{"compound": "elpasolite Cs2NaScCl6", "method": "DD-r2SCANH with spin-orbit coupling", "calculated bandgap energy [eV]": 7.49}
{"compound": "Cs2HgTiF6", "space_group": "Fm-3m, #225", "method": "HSE06", "calculated bandgap energy [eV]": 3.24}
{"compound": "MgCd(SCN)4", "space_group": "P21, #4", "method": "an optimally tuned hybrid with spin-orbit coupling", "calculated bandgap energy [eV]": 7.55}
{"compound": "HgIO3", "space_group": "P-1", "method": "HSE06", "calculated bandgap energy [eV]": 3.72}
{"compound": "NbS2Br2", "space_group": "P-1, #2", "method": "HSE06", "calculated bandgap energy [eV]": 2.43}
{"compound": "GaAlCl4", "space_group": "P4/n", "method": "DD-r2SCANH with spin-orbit coupling", "calculated bandgap energy [eV]": 6.50}
{"compound": "Hg2(CN)Cl", "space_group": "P4mm, #99", "method": "HSE06", "calculated bandgap energy [eV]": 1.94}
{"compound": "NaPb2BrF4", "space_group": "P4/mmm", "method": "HSE06", "calculated bandgap energy [eV]": 3.78}
{"compound": "SnClF", "space_group": "Pnma", "method": "HSE06", "calculated bandgap energy [eV]": 4.35}
{"compound": "FeOCl-type ZrNBr", "method": "GW (G0W0 from r2SCAN)", "calculated bandgap energy [eV]": 3.08}
{"compound": "Zn3Si2S3", "space_group": "R3m, #160", "method": "HSE06", "calculated bandgap energy [eV]": 1.14}
{"compound": "BaTi2O5", "space_group": "C2, #5", "measured": "band gap 3.4 eV (single crystal, optical absorption edge)", "method": "HSE06", "calculated bandgap energy [eV]": 3.68}